Simulation summary

[r2SCAN+U+rVV10] KVBr2F2 [P4/mmm]: V/N = 22.0 Å³ per atom
[PBEsol+DMFT at 600 K] Li2AlCrO4 [R-3m], double counting: following, kelvin: 600: percentage of magnetic-ion-derived states at the poorer edge of the DMFT gap E_g, reported as 0 if E_g is zero or set by a wide band = 80 %
[r²SCAN] Rb3LaBr6 [R-3c]: V/N = 42.2 Å³ per atom
[PBE] Mn2Fe3ZnGe2 [R3m]: V/N = 12.3 Å³ per atom
[r2SCAN, on the structure from r2SCANh, of the electrons alone, at long wavelengths] Be4In5Ir3S16 [P-1]: refractive index n (r2SCAN) = 2.842, r²SCAN-calculated refractive index anisotropy Δn = 0.179
[PBE] K2MnIrO6 [Fm-3m]: total magnetic moment per atom = 0.08 μB per atom
[the learned potential PET-OMATPES, at its own relaxed structure and not DFT's] BeUCO6 [Cm]: MLIP-relaxed volume = 13.52 Å³ per atom, MLIP formation energy (MLIP-relaxed structures) = -2.462 eV/atom, formation energy with respect to competing phases, with relaxations and energies from the same ML interatomic potential = 115 meV atom⁻¹
[r²SCAN] MoP4 [C2/c]: V/N = 16.3 Å³ per atom
[r²SCAN] L10 VRh: theoretical energy gap = 0.00 eV
[r²SCAN] LiLu2RuO6 [P21/c]: mass density = 8.45 g cm⁻³, energy relative to competing phases = -13 meV atom⁻¹, cohesive energy (E_coh) = 6.05 eV/atom
[r²SCAN] K2PdRuO6 [Imma]: current spin polarization along the optimal direction = 57 %, largest altermagnetic splitting between spin-up and spin-down bands = 0.33 eV, mean altermagnetic spin-splitting energy ⟨ΔE⟩ = 0.032 eV, energy of the lowest non-altermagnetic order relative to the lowest altermagnetic order = 12.7 meV per magnetic atom
[HSEsol] Rb2AcBr5 [Pnma]: theoretical energy gap = 5.56 eV
[PBE force theorem, Monte Carlo] Mn2Co3NiGe2 [I-42d], transition: Curie: T_C from force-theorem J_ij = 885 K
[r²SCAN] Cs4NaNi3O8 [Amm2]: total magnetic moment per atom = 0.00 μB per atom
[r2SCAN+D4] C5H10N2S2 [C2/c]: V/N = 8.9 Å³ per atom; vs measured: volume 9.10 Å³/atom (120 K, diffraction)
[r2SCAN+U+rVV10] Rb2TiVCl6 [P-3m1]: mass density = 3.08 g cm⁻³, energy relative to competing phases = 13 meV atom⁻¹